Simulation summary

crystal  space group  functional  volume [Å³/atom]  experiment
RbGeH3  Cm  r²SCAN+rVV10  19.6  -
Li2MgIrSi  R3m  PBEsol  14.0  -
cubic KBaHg2  Fm-3m  PBE  36.7  -
tetragonal Rb2NbOCl5  I4mm  r²SCAN  27.8  -
tetragonal YZr2TaO8  I-42m  r²SCAN  11.8  -
cubic Cs3BiF6  Fm-3m  HSE06  26.3  -
Be2B3P7O24  P2/c  r²SCAN+rVV10  10.1  -
rhombohedral LiIrS2  R-3m  r²SCAN  16.1  -
LiPN2  I-42d  HSE06  9.2  volume 9.31 Å³/atom (diffraction)
orthorhombic MgZnNBr  I212121  r²SCAN  18.8  -
trigonal CaIn2Te3I2  P3m1  r²SCAN+rVV10  36.7  -
orthorhombic LaPd  Cmcm  r²SCAN+rVV10  25.2  -